Compound; Space group; Case; Theory; Remark; Result; experiment
face-centered tetragonal In; -; -; HISS; -; calculated band gap 0.00 eV; band gap = 0 eV (a metal, no gap)
U-Pt-In compound U2Pt2In; P4_2/mnm; (1 0 0) surface plane, 3.7 Å thin film; r2SCAN meta-GGA; -; work function 3.38 eV; -
sigma-Ni2P2O7; P21/c; -; DFT (PBEsol); not the ground state; calculated band gap 0.97 eV; -
CdSbO2Cl(0 1 0); P2_1/m; 8.0 Å thin film; DFT-LDA; -; ionization potential 6.15 eV; -